First-principles data

PBE run on AgAlSSe [I2_12_12_1] finished: volume = 23.3 Å³ per atom
r2SCAN run on AgF2Na [P3m1] finished: density = 5.301 g/cm³, mean distance to the nearest neighbour = 2.333 Å, lattice constant a = 3.232 Å, lattice constant c = 17.54 Å, mean distance from the F site to its 6 nearest neighbours = 2.374 Å
PBEsol run on Zr3GeSi2N8 [Pm] finished: density = 4.491 g/cm³, mean distance to the nearest neighbour = 1.852 Å, lattice constant a = 8.105 Å, lattice constant b = 3.181 Å, lattice constant c = 8.269 Å, β of the conventional cell = 116.8 °
PET-OMat-S (machine-learned potential) run on half-Heusler HfPtSn finished: volume = 21.6 Å³ per atom; vs lab value: volume = 20.94 Å³/atom (diffraction)
PET-OMat-S (machine-learned potential) run on CuRu [Pm-3m] finished: volume = 12.9 Å³ per atom
PBE run on B20 cobalt monogermanide finished: density = 8.755 g/cm³, mean distance to the nearest neighbour = 2.383 Å, lattice constant a = 4.639 Å, mean distance from the Ge site to its 13 nearest neighbours = 2.669 Å; vs lab value: a = 4.631 Å (B20 (FeSi type), X-ray powder diffraction); CoGe (Ni3Sn4 type, C2/m): density = 8.24 g/cm³ (pycnometric)
LDA run on CdMnSeTe [Cm] (remark: doubtful: it includes the strain energy of another functional's geometry) finished: formation energy = -0.09 eV per atom
EAM (force field) run on AlZr2 [I4/mcm], -0.5% biaxial strain in the (001) plane (remark: doubtful: it relaxed to a cell whose proportions differ from the given one's by over 8%) finished: volume = 21.3 Å³ per atom
PBEsol run on mercury telluride [P6_3mc] finished: volume = 34.6 Å³ per atom; vs lab value: HgTe (F-43m): volume = 33.85 Å³/atom (diffraction)
PBEsol run on potassium tetrabromopalladate(II) [P4/mmm] finished: theoretical band gap = 1.15 eV; vs lab value: optical gap = 1.82 eV (single crystal, 8 K, optical absorption)
PBE run on AlGaN2 [P3m1], -1.5% uniaxial strain along [1-100] finished: lowest optical phonon at the zone centre (negative if imaginary) = 177.2 cm⁻¹
PBEsol run on alpha-diniobium carbide [Pnma], +1.6% uniaxial strain along [010], other dimensions held finished: mean distance to the nearest neighbour = 2.178 Å, shortest distance from Nb to its first shell of neighbours = 2.178 Å, longest distance from Nb to its first shell of neighbours = 2.217 Å
MEAM (force field) run on CoCu [P-3m1] finished: volume = 11.5 Å³ per atom
PBEsol run on indium monosulfide [Pnnm] (remark: doubtful: it relaxed to a cell whose proportions differ from the given one's by over 8%) finished: theoretical smallest direct gap = 1.449 eV; vs lab value: smallest direct gap = 2.58 eV (orthorhombic, single crystal, 10 K, optical absorption)
PBEsol run on zinc sulfide [P3m1] finished: formation energy = -0.82 eV per atom; vs lab value: ZnS (phase not stated): formation enthalpy = -48.5 kcal/mol (298 K)
SevenNet-0 (machine-learned potential) run on Ag4Li2O3 [P-3m1] finished: bulk modulus = 32 GPa